Computed values

At the DFT (PBEsol) level, potassium europium bismuth sulfide (K3EuBi2S6) (space group C2/m, #12) shows a total magnetic moment per atom of 0.50 Bohr magnetons per atom.

At the RS-DDH level, gadolinium oxyselenide (space group P-3m1, #164) shows a total magnetic moment per atom of 2.80 Bohr magnetons per atom.

At the PBEsol+SOC level, manganese cobalt germanide (Mn2CoGe) (space group F-43m, #216) (-1.5% uniaxial strain along [001]) (remark: doubtful) shows a total magnetic moment per atom of 0.75 Bohr magnetons per atom. In the lab, unstrained Mn2CoGe (F-43m) shows a saturation moment per atom of 0.7475 μB (polycrystal, 5 K, SQUID).

At the DFT (PBEsol) level, ScSbMn2O6 (space group R3) (remark: not the ground state) shows a total magnetic moment per atom of 1.00 Bohr magnetons per atom.

According to optB88-vdW, CaRhMnSi2 (space group I-4m2) has a total magnetic moment per atom of 0.44 Bohr magnetons per atom.

According to r2SCAN meta-GGA, the Co-Ni compound CoNi2 (space group I4/mmm, #139) (-1% biaxial strain in the (001) plane) has a total magnetic moment per atom of 1.07 Bohr magnetons per atom.

According to LAK, L12 CrPt3 (space group Pm-3m, #221) (-0.75% biaxial strain in the (001) plane) has a total magnetic moment per atom of 0.83 Bohr magnetons per atom. In experiments on unstrained Cr0.25Pt0.75 (Pm-3m), the saturation moment per atom is 0.63 μB (spontaneous magnetization).

At the r2SCAN meta-GGA level, the Co-Pt compound CoPt (space group Pmma, #51) (remark: not the ground state) shows a total magnetic moment per atom of 0.00 Bohr magnetons per atom. When CoPt (tetragonal, P4/mmm) is measured, the saturation moment per atom is 1.18 μB (low temperature).

According to DFT-LDA, tantalum manganese silicide (Ta2Mn3Si) (space group R-3m, #166) has a total magnetic moment per atom of 0.42 Bohr magnetons per atom.

At the DFT-LDA level, B2 MnNi (space group Pm-3m, #221) (+4.5% uniaxial strain along [001]) shows a total magnetic moment per atom of 2.14 Bohr magnetons per atom.

At the rVV10+SOC level, VMo2S3Se3 (space group P3m1) (remark: doubtful) shows a total magnetic moment per atom of 0.07 Bohr magnetons per atom.

According to r2SCAN+SOC, the Ru-Pt-Ni compound RuPt3Ni2 (space group P3m1, #156) has a total magnetic moment per atom of 0.40 Bohr magnetons per atom.

According to HISS, GdGaAl3 (space group Fmm2) has a total magnetic moment per atom of 1.45 Bohr magnetons per atom.

According to r2SCAN meta-GGA, vanadium tantalum oxide (VTaO4) (space group I41md, #109) has a total magnetic moment per atom of 0.33 Bohr magnetons per atom.

At the DFT (PBEsol) level, the Mn-Ir compound MnIr (space group Cmmm, #65) (remark: not the ground state) shows a total magnetic moment per atom of 0.67 Bohr magnetons per atom.

According to r2SCAN+rVV10, ReS3SeTi (space group P3m1, #156) has a total magnetic moment per atom of 0.13 Bohr magnetons per atom.

At the r2SCAN-L level, L10 iron platinum (+1% uniaxial strain along [100]) shows a total magnetic moment per atom of 1.68 Bohr magnetons per atom. In experiments on unstrained FePt (P4/mmm), the net moment is 1.7 μB/atom.

At the optB86b-vdW level, calcium iron ruthenium germanide (CaFeRuGe2) (space group I-4m2, #119) shows a total magnetic moment per atom of 0.36 Bohr magnetons per atom.

At the LDA+U level, lanthanum gallium cobalt oxide (La2GaCoO6) (space group R-3, #148) (on the lattice of La2InGaO6) shows a total magnetic moment per atom of 0.40 Bohr magnetons per atom.

According to DFT (PBEsol), Fe8Al (space group I4/mmm) has a total magnetic moment per atom of 1.72 Bohr magnetons per atom.

According to PBEsol+SOC, manganese ruthenium phosphide (MnRuP4) (space group P2/m, #10) has a total magnetic moment per atom of 0.17 Bohr magnetons per atom.

At the DFT-LDA level, cubic spinel MgO4V2 (-0.8% uniaxial strain along [001]) (remark: not the ground state) shows a total magnetic moment per atom of 0.55 Bohr magnetons per atom.

At the DFT-LDA level, the Mn-Ir-Co-Pb compound MnIrCoPb (space group F-43m, #216) (at 12 GPa) shows a total magnetic moment per atom of 1.26 Bohr magnetons per atom.

At the HLE16 level, ordered MgMnSe0.5Te1.5 (space group P-4m2, #115) (on the lattice of Mg2Zn2SeTe3) shows a total magnetic moment per atom of 1.25 Bohr magnetons per atom.